crystal & space group & case & method & remark & result & experimental value \\
\hline
Nb2Ru3In & P4/mmm & (110) surface, 9.0 Å film & vdW-DF-cx & - & density of states within about 0.2 eV of the Fermi level 0.554 states/eV per atom & - \\
Ga$_6$AlP$_6$As & #160 & neutral Ga monovacancy (site 4 of 6), relative to the pure elements, supercell of 42 atoms & DFT-PBEsol & doubtful & formation energy 3.05 eV & - \\
CaH$_{12}$O$_6$Cl$_2$ & #150 & neutral Cl monovacancy, 42-site supercell & r2SCAN+rVV10 & - & net spin moment of the cell 1 μB; largest spin moment on one atom 0.027 μB & - \\
TaIr & #51 & - & DFT-r2SCAN & - & lattice constant a 13.79 Å; lattice constant b 2.862 Å; lattice constant c 4.823 Å & a = 13.661, b = 2.83, c = 4.803 Å (diffraction, on the paper's own axes) \\